SCAN run on Cd₅MgSe₃Te₃ (Pm) finished: orientationally averaged effective hole mass (harmonic average) = 0.243 mₑ
DFT-PBEsol run on Ti2TaNi (Ama2) finished: enthalpy of formation = -0.19 eV atom⁻¹
r²SCAN+D3(BJ) run on phosphorus pentoxide (P₂O₅) (P6₃/mmc) (remark: doubtful) finished: orientationally averaged effective hole mass (harmonic average) = 1.959 mₑ
DFT (r2SCAN) run on PbCr2O5 (P21/m) (remark: not the ground state) finished: modulus of rigidity (Hill average) = 41.22 GPa, Hill-averaged Young's modulus = 103.8 GPa, largest local magnetic moment (spin contribution) = 1.608 μ_B, VRH Poisson's ratio = 0.260, longitudinal sound speed in the polycrystalline material = 4.530 km/s
hybrid DFT (HSE06) run on CuMnS₄Zr (Imma) finished: calculated energy gap = 0.00 eV
DFT-PBEsol run on TiMoPbC (P63mc) finished: average volume per atom = 15.2 Å³ per atom
MACE-MPA-0 (machine-learned potential) run on Ag₄FeLu₅ (P4/mmm) finished: incompressibility = 66 GPa
Tersoff (force field) run on β-beryllium oxide, uniaxial strain ∥ [100]: -3% finished: average volume per atom = 7.8 Å³ per atom [experiment: unstrained BeO (P42/mnm): volume = 6.97 Å³/atom (diffraction)]
LDA+SOC run on Rh₇Sn (Fm-3m) finished: near-Fermi-level density of states (DOS, window half-width ≈ 0.2 eV) = 1.030 states/eV per atom
GFN1-xTB (tight binding) run on hcp platinum (P6₃/mmc) (remark: doubtful: it relaxed to a cell whose proportions differ from the given one's by over 8%) finished: incompressibility = 152 GPa [experiment: Pt (fcc, Fm-3m): bulk modulus = 276 GPa]
SevenNet-0 (machine-learned potential) run on C₃Ge₆Si₅ (Cm) (remark: doubtful: it relaxed to a cell whose proportions differ from the given one's by over 8%) finished: average volume per atom = 16.6 Å³ per atom
DFT-PBEsol run on RhPdIn2 (P4/mmm), started as P4/mmm (form 1) finished: incompressibility = 157 GPa
DFT (r2SCAN) run on PtIn2 (I4/mcm) finished: density ρ = 11.50 g cm⁻³, avg. NN distance rNN = 2.831 Å, length of lattice vector a = 6.642 Å, unit cell dimension c = 5.562 Å, average of the 10 shortest interatomic distances from the Pt site = 2.840 Å [experiment: PtIn2 (damiaoite, Fm-3m): density = 10.94 g/cm³ (given as specific gravity)]
DFT-PBEsol run on Al₂Co₄TaW (P4/mmm) finished: magnetization M = 0.49 μ_B/atom
evGW0@PBEsol run on MoO₁₂W₃ (I4mm), biaxially strained by -2% in the (110) plane finished: calculated lowest direct band-gap energy E_dir = 1.347 eV
SevenNet-0 (machine-learned potential) run on In₅MnPt₆ (Immm) (remark: doubtful: it relaxed to a cell whose proportions differ from the given one's by over 8%; without LO-TO splitting) finished: maximum zone-center phonon frequency (no LO-TO splitting) = 162 cm^-1